Calculated properties

## ZrCoZn (Cmcm), +1.6% uniaxial strain along [001]
r²SCAN results
V/N: 15 A^3/atom

## LiTaRuSi (F-43m, #216)
PET-MAD-S 1.6+D3(BJ) (machine-learned potential) results
V/N: 13 A^3/atom

## moncheite (platinum ditelluride)
rev-vdW-DF2 results
V/N: 26 A^3/atom
experimental value: volume = 24.43 Å³/atom (diffraction)

## Hf2Pd (I4/mcm, #140)
PBEsol results
V/N: 19 A^3/atom
experimental value: Hf2Pd (I4/mmm): volume = 19.48 Å³/atom (diffraction)

## trigonal BaSi2 (P-3m1), +0.75% biaxial strain in the (10-10) plane
SevenNet-0 (machine-learned potential) results
V/N: 26 A^3/atom
experimental value: unstrained BaSi2 (P-3m1): volume = 25.20 Å³/atom (diffraction)

## CoN (F-43m)
r²SCAN results
V/N: 9 A^3/atom

## YMnCoGe2 (F222, #22)
r²SCAN results
V/N: 17 A^3/atom

## BaPbPtO3 (C2/m)
r2SCAN+rVV10 results
V/N: 17 A^3/atom

## CoB (cobalt monoboride) (Pnma, #62), +1.6% biaxial strain parallel to (001)
rev-vdW-DF2 results
V/N: 8 A^3/atom
experimental value: unstrained CoB (Pnma): volume = 7.86 Å³/atom (diffraction)

## rutile vanadium dioxide (P4_2/mnm, #136), +0.75% biaxial strain parallel to (110)
PBEsol results
V/N: 10 A^3/atom
experimental value: unstrained VO2 (P42/mnm): volume = 9.77 Å³/atom (diffraction)

## MgNb2O6 (magnesium niobate) (C2/m, #12)
PBEsol results
V/N: 12 A^3/atom
experimental value: MgNb2O6 (Pbcn): volume = 11.31 Å³/atom (diffraction)

## ordered Zn0.5Cd0.5Te (P-4m2, #115), 2/2 superlattice
bond-order (force field) results
V/N: 31 A^3/atom

## CdB2O4 (Cccm), -0.8% uniaxial strain along [100]
r2SCAN+D3(BJ)-ATM results
V/N: 9 A^3/atom

## MgLaScIn (Imm2, #44)
PBEsol results
V/N: 26 A^3/atom

## Y2SbO2 (I4/mmm, #139)
SevenNet-l3i5 (machine-learned potential) results
V/N: 20 A^3/atom

## Zn3InAlS6 (R3, #146)
PET-OMat-S (machine-learned potential) results
V/N: 22 A^3/atom